First-principles data

At the PBE+D3 level, K2NiF4-type strontium orthostannate (I4/mmm) shows an effective mass of electrons of 0.36 m_e. According to PBEsol, paraelectric LiNbO3 (R-3c) (at 6 GPa) has a volume of 10.2 A^3/atom. Experiment gives LiNbO3 (R-3c) at ambient pressure a volume of 10.29 Å³/atom (diffraction). According to HSE06@PBE, BiSbTe$_{3}$ (Cc) has a computed E$_{gap}$ of 0.51 eV. According to GW (G0W0 from LDA), CsCl-type RbI (Pm-3m) has a computed E$_{gap}$ of 5.22 eV. Experimentally, RbI (Fm-3m) has an optical gap of 5.7 eV (lowest absorption peak). At the PET-OMat-S (machine-learned potential) level, rock-salt lead(II) selenide (Fm$\bar{3}$m) shows a volume of 30.0 A^3/atom. In experiments on it, the volume is 28.67 Å³/atom (298 K, diffraction). At the rev-vdW-DF2 level, TaMo$_{3}$Te$_{8}$ (P$\bar{6}$m2) shows a volume of 25.7 A^3/atom. According to PET-OMat-S (machine-learned potential), FePd3PtNi3 (P-4m2) has a B$_{0}$ of 178 GPa. According to MACE-MPA-0 (machine-learned potential), Zn$_{3}$HgTe$_{4}$ (P$\bar{4}$3m) (P$\bar{4}$2m configuration) has a total energy with respect to the P$\bar{4}$3m-ordered phase of -0.001 meV per atom. At the PBEsol level, PtCo$_{3}$GeS$_{2}$ (R$\bar{3}$m) shows a theoretical density of 8.974 g/cm³, a mean NN distance of 2.260 Å, a cell parameter a of 4.945 Å, a lattice parameter c of 13.33 Å and an average of the 8 shortest interatomic distances from the Ge site of 2.567 Å. At the PBE level, Cu2CdSnO4 (C2/m) (-0.75% biaxial strain in the (001) plane) shows a cell parameter a of 11.83 Å, a lattice parameter b of 3.269 Å, a lattice parameter c of 6.020 Å, a theoretical density of 6.108 g/cm³, a mean NN distance of 1.938 Å and a smallest first-neighbour distance of copper of 1.858 Å. According to PET-OMAD-S (machine-learned potential), Ti$_{4}$MoN$_{5}$ (R$\bar{3}$m) (uniaxial strain ε = +1.5% along [0001]) has a volume of 9.4 A^3/atom. According to PBEsol, WMnCo$_{2}$P$_{2}$ (Pmn2$_{1}$) has a volume of 11.4 A^3/atom. According to PBEsol, SnZn$_{3}$O$_{4}$ (P3m1) has a ΔH$_{f}$ of -1.32 eV per atom. According to PBEsol, Li$_{2}$TaNbSe$_{6}$ (P4/m) (6 GPa) has a DOS within ~0.2 eV of E$_{F}$ of 0.261 states/eV per atom. At the MACE-MPA-0 (machine-learned potential) level, Ba$_{2}$Mn$_{2}$Sb$_{2}$O (P6$_{3}$/mmc) (biaxially strained by +1% in the (0001) plane) shows an energy relative to the unstrained structure of 1.455 meV per atom and a mean biaxial stress (tension positive) of 0.799 GPa. According to LDA (VWN), CoPt$_{2}$NiAl$_{4}$ (Amm2) (biaxially strained by +4.5% in the (001) plane) has a computed E$_{gap}$ of 0.00 eV.